Compound  Space group  Case  Method  Computed band gap [eV]  expt.
body-centered cubic niobium metal  -  uniaxial strain ∥ [001]: -1.5%  HSE03+SOC  0.0  unstrained Nb (Im-3m): band gap 0 eV (a metal, no gap)
Cu2InGaTe4  I-4  (110) plane strained biaxially by +1.5%  HSE  1.0  Cu2InGaTe4 (alloy, I-42d): band gap 1.27 eV (film, optical absorption)
MoCoRh5Al  Pmmm  -  HSEsol  0.0  -
In2S  Cmcm  -  HSE  0.0  -
TiNbMnRu  Cmm2  -  GGA-PBEsol  0.0  -
Ag3TaSSe3  R3m  -2.25% biaxial strain parallel to (0001), zero out-of-plane strain  r2SCAN+D3(BJ)-ATM+SOC  1.9  -
Nb4NiRu  P2/m  -  HSE  0.0  -
LaVO4  I41/a  -  PBEsol+SOC  3.1  LaVO4 (monoclinic monazite, P21/c): band gap 3.5 eV (powder)
MgScInGa  Pmmm  -  OFR2  0.0  -
NaAgGa2S2Te2  C2  lattice parameters set to NaAgAl2S2Te2 values  r2SCAN+D3(BJ)-ATM  1.8  -
Rb2HfCl2I4  C2/m  -  HSE  3.4  -
WHfNbO6  P312  -  PBEsol+SOC  0.0  -
SrCaLa2Au  P4/mmm  lattice parameters set to SrCaLa2Rh values  optB86b-vdW  0.0  -
Rb5NaSOTe  P4mm  -  HSE  2.1  -
Sr3Ga2S6  I4/mmm  -  SCAN+rVV10  0.0  -
TiAgAl  P63/mmc  lattice parameters set to TiPdAl values  HSE  0.0  -